DFT-HSE06 gives Sn₃SiS₂Se₆ (space group P3̄m1) a calculated min. direct gap of 1.435 eV. GW (G0W0 from PBE) gives Ge₂SSe (space group P2₁/m) (uniaxial strain ∥ [100]: -0.8%) a calculated min. direct gap of 1.406 eV. Measurements on unstrained Ge2SSe (alloy, Pnma) find a smallest direct gap of 1.38 eV (polarised absorption and photoreflectance).